compound; space group; system; theory; remark; result; observed
orthorhombic InAl2GaP3As; Amm2; -; MACE-MPA-0+D3(BJ) (machine-learned potential); -; "largest normal-mode wavenumber at the simulation cell's Brillouin-zone center 430.4 1/cm; mixing energy relative to InGa3P3As and InAl3P3As in the Amm2 structure -2.791 meV atom⁻¹"; -
rhombohedral V4Mo; R-3m; at 4 GPa; PBEsol; -; mean atomic volume 13.1 Å³/atom; -
monoclinic WP4; C2/m; -; rSCAN; -; density of states within about 0.2 eV of the Fermi energy 0.285 states/eV per atom; -
PdCoO2 delafossite; -; shear strain of +3.6% between the [11-20] and [1-100] directions; PBEsol; -; "density of states within about 0.2 eV of the Fermi energy 0.193 states/eV per atom; ⟨vF⟩ 4.421 10⁵ m/s; direction-averaged Drude plasma frequency 3.561 eV; ρ × λ (directional average) 22.56 10⁻¹⁶ Ω m²; E_strain 3.615 meV atom⁻¹; shear stress σs 3.337 GPa"; unstrained PdCoO2 (R-3m): plasma energy 4.13 eV (in the basal plane, Drude-Lorentz fit to infrared conductivity)
tetragonal Y3Hg2Ga; P4/mmm; -; HSE06; -; density of states within about 0.2 eV of the Fermi energy 0.533 states/eV per atom; -
BaIr; R-3m; -; r²SCAN; doubtful: the run may have ended in a false, metastable or unconverged electronic or spin state; total magnetic moment per atom 0.42 μB/atom; -
Pb4CdS3Se2; I4mm; -; PET-OMat-S (machine-learned potential); -; heat of formation -0.53 eV atom⁻¹; -
pyrochlore Lu2Ti2O7; Fd-3m; +0.5% biaxial strain in the (001) plane; PET-OMat-S (machine-learned potential); -; mean atomic volume 11.6 Å³/atom; -
trirutile zinc tantalate; -; -; WC; -; orientationally averaged effective hole mass (harmonic average) 1.881 m_e; -
tetragonal VPd2Zn; P4/mmm; -; PBEsol; -; mean atomic volume 13.7 Å³/atom; -
ferroelectric LN; -; -; PBEsol; -; calculated energy gap 3.50 eV; band gap 4.0 eV (approximate)
trigonal MgCdZnS3; P3m1; -3.6% biaxial strain parallel to (0001); PBEsol; -; calculated energy gap 1.59 eV; -